Ta2AlC MAX phase(10-10) surface (P63/mmc), 5.3 Å thick by HSEsol+SOC (remark: doubtful: it includes the strain energy of another functional's geometry) -> surface energy per unit area 3.14 J m⁻²
tetragonal Ru4FeIr4(100) surface (I4/mmm), 8.0 Å thick by HSE06 -> DOS near EF (about ±0.2 eV) 0.648 states/eV per atom, spin polarisation in the vicinity of the Fermi level -11.81 %, maximum local spin moment 3.606 Bohr magnetons
tetragonal BaMgAg(100) surface (P4/nmm), 4.7 Å thick by r²SCAN+SOC -> work function 2.19 eV
CdCN2 (R-3m), Mn substituting for Cd, 6.25% Mn by DSH -> calculated widest band gap in the vicinity of the Fermi level 4.398 eV, calculated E_LUMO − E_HOMO 4.398 eV, total spin moment ms of the cell 5 Bohr magnetons, maximum local spin moment 4.586 Bohr magnetons
BaCuSeF (P4/nmm), (100) surface, 4.2 Å film by vdW-DF2 -> valence band maximum below the vacuum level 4.08 eV; vs observed: BaCuSeF (P4/nmm): ionisation energy = 5.17 eV (film, XPS/UPS)
cubic HfAuAl (F-43m), point defect Au_Al (q = 0), 48-atom supercell, referenced to the pure elements by r²SCAN+D3(BJ)-ATM (remark: doubtful) -> defect formation enthalpy ΔHf 1.43 eV
SrGe2As2, freestanding sheet by revTPSS -> CBM depth below vacuum 3.71 eV
Ta4Cr3 (P6/mmm) by PET-OMat-S (machine-learned potential) -> formation enthalpy -0.05 eV atom⁻¹
G-phase Ti6Ni7Al16, point defect Ge_Al (12-fold site), 1/16 substitution by HSE06 -> substitution energy 0.12 eV
LaSb, film, in (110) orientation,, ~15 Å thick, outermost La replaced by Lu by LDA -> DOS near EF (about ±0.2 eV) 0.584 states/eV per atom
orthorhombic BaCuAuP4 (Fdd2) by r²SCAN0 -> calculated Eg 1.64 eV
RhPdGa (I4mm), neutral Pd-on-Ga antisite, 27-atom cell, from the pure elements by PET-MAD-S 1.6 (machine-learned potential) -> defect formation enthalpy ΔHf 1.84 eV
BiSeBr, point defect V_Se (q = 0) in a sheet, calculated in a cell of 36 atoms by r2SCAN -> calculated widest band gap in the vicinity of the Fermi level 1.199 eV, calculated E_LUMO − E_HOMO 1.199 eV
orthorhombic In2Te(010) surface (Cmcm), 12.9 Å thick by r2SCAN -> surface energy per unit area 0.34 J m⁻²
trigonal Hf2PtS6 (P-3m1), point defect V_Hf (q = 0), calculated in a cell of 36 atoms by r²SCAN+D3(BJ) (remark: doubtful: the moment doesn't fit the electron count, so bands are partly filled on this k-mesh) -> total spin moment ms of the cell 2.938 Bohr magnetons, maximum local spin moment 0.453 Bohr magnetons
tetragonal Ca3Pt4Ga4 (I-42m) by vdW-DF -> DOS near EF (about ±0.4 eV) 0.330 states/eV per atom
hexagonal Y5Ge3 (P63/mcm), point defect Cd_Ge, 1/12 substitution by HSE06 -> substitution energy 2.17 eV
monoclinic CdHg2Te3 (Pm), point defect Zn_Cd (site 1 of 2), 1/4 substitution by optB88-vdW (remark: doubtful: it includes the strain energy of another functional's geometry) -> substitution energy -0.02 eV
triclinic HfTi4N (P-1), point defect V_Ti (q = 0) (13-fold site), calculated in a cell of 36 atoms by r2SCAN -> avg. 1NN radial relaxation around the defect (+ outward, − inward) 0.073 angstrom, greatest distance moved by any host atom 0.116 angstrom
monoclinic La4CoSnBi (P21/m), point defect Co_Sn (q = 0), 28-atom supercell, referenced to the pure elements by PBEsol (remark: doubtful: it relaxed to a cell whose proportions differ from the given one's by over 8%) -> defect formation enthalpy ΔHf 3.31 eV
tetragonal B3As2Sb (I-4m2), point defect Sn_As, 1/10 substitution by TASK -> calculated widest band gap in the vicinity of the Fermi level 1.106 eV, calculated E_LUMO − E_HOMO 0.000 eV
KBH4 (P42/nmc), (001) surface, 9.8 Å film by PBEsol+D3(BJ) -> CBM depth below vacuum 0.71 eV
SiN2 (Pa-3), Ru substituting for Si, 12.5% Ru by AM05 (remark: doubtful: the moment doesn't fit the electron count, so bands are partly filled on this k-mesh) -> total spin moment ms of the cell 1.553 Bohr magnetons, maximum local spin moment 1.076 Bohr magnetons
trigonal ordered TaW0.5Mo0.5S4 (P3m1), point defect Sb_Ta (site 1 of 2), 1/6 substitution by HSE06 (remark: doubtful: it includes the strain energy of another functional's geometry) -> substitution energy 5.50 eV